Simulation summary

[r²SCAN] In4GaP4Sb (Imm2), at 6 GPa (remark: without LO-TO splitting): ω_max(Γ) = 360 cm⁻¹
[r²SCAN] monoclinic LaGaSeS (Pm, #6): electron band mass = 0.49 m_0
[MACE-MPA-0 (machine-learned potential)] D022 VAl3, +0.5% equibiaxial strain in (110): V/N = 14.4 Å³ per atom
[vdW-DF3-opt1] hexagonal MnAl5 (P-62m, #189): V/N = 14.2 Å³ per atom
[r2SCAN+rVV10] rhombohedral Ti2PdTe3Se3 (R3, #146) (remark: doubtful: the gap is so narrow that the bands may be crossed or inverted): calculated E_gap = 0.13 eV
[GGA-PBEsol] tetragonal ordered MgSn0.5Ge0.5As2 (I-4, #82): speed of sound (longitudinal, polycrystalline) = 4.443 km s⁻¹, polycrystalline shear wave velocity = 2.318 km s⁻¹, Debye characteristic temperature from elastic data = 260.3 K
[r2SCAN+D3(BJ)-ATM] rhombohedral AlRhF6 (R-3, #148): average high-frequency dielectric constant = 2.700, isotropically averaged refractive index n(λ → ∞) = 1.643, double refraction (n_e − n_o) = 0.036
[HSE] orthorhombic IrPtCuAl (Pmmm, #47): V/N = 13.4 Å³ per atom
[PET-MAD-S 1.6 (machine-learned potential)] orthorhombic Nb2Mo2CN2 (Imm2, #44): enthalpy of formation = -0.62 eV atom⁻¹
[r²SCAN] trigonal ordered Cd0.75Zn0.25S0.5Te0.5 (P3m1, #156), pressurized to 3 GPa (remark: without LO-TO splitting): ω_max(Γ) = 324 cm⁻¹
[HSE] alpha-Ti (P63/mmc, #194), uniaxially strained by -0.8% along [1-100]: calculated E_gap = 0.00 eV; vs experimental value: unstrained Ti (P63/mmc): band gap 0 eV (a metal, no gap)
[r²SCAN] orthorhombic ordered In0.2Ga0.2Al0.6As (Imm2, #44): incompressibility = 72 GPa
[r2SCAN+SOC] YAgIn5 (P4/mmm): V/N = 24.5 Å³ per atom
[GGA-PBEsol] monoclinic BaY2O3 (C2/m, #12): incompressibility = 116 GPa
[HSE] tetragonal CaPtMnSi2 (I-4m2, #119): near-Fermi-level density of states (DOS, window half-width ≈ 0.2 eV) = 0.327 states/eV per atom, electron spin polarization in an energy window around E_F = 25.76 %, largest on-site spin moment = 4.019 Bohr magnetons
[GGA-PBEsol] hexagonal V3Mo3Ge2Si (P-62m, #189), lattice parameters set to Ti3Mo3Ge2Si values: basal-plane resistivity due to electron-phonon scattering at 300 K = 218.0 μΩ-cm, 300 K lattice-scattering resistivity along c = 97.92 μΩ-cm, electron-phonon coupling strength λ = 0.657, conduction-electron mean free path at 300 K = 1.707 nm
[r²SCAN] orthorhombic Fr2Se2S (Cmc21, #36): highest phonon frequency at q = 0 for the cell used in the calculation = 357.1 cm⁻¹
[PBEsol+SOC] trigonal MgPd3Au2 (P-3m1, #164), lattice parameters set to MgPd3Cu2 values: near-Fermi-level density of states (DOS, window half-width ≈ 0.2 eV) = 0.208 states/eV per atom
[GGA-PBEsol] CrTiAs2 (P-3m1), on the lattice of CrHfAs2: near-Fermi-level density of states (DOS, window half-width ≈ 0.4 eV) = 0.646 states/eV per atom, highest phonon frequency at q = 0 for the cell used in the calculation = 270.4 cm⁻¹, largest on-site spin moment = 2.677 Bohr magnetons
[HSE] MgLi2SnS4 (I-42m): enthalpy of formation = -1.17 eV atom⁻¹
[PBEsol+SOC] δ-AuSn (remark: without LO-TO splitting): ω_max(Γ) = 166 cm⁻¹
[AM05] tetragonal HfNi2Si2 (I4/mmm, #139): enthalpy of formation = -0.86 eV atom⁻¹
[PET-MAD-S 1.6 (machine-learned potential)] Cu2ZnGeTe4 (I-42m): V/N = 27.3 Å³ per atom
[SevenNet-l3i5 (machine-learned potential)] rhombohedral CaRhF6 (R-3, #148) (remark: without LO-TO splitting): ω_max(Γ) = 590 cm⁻¹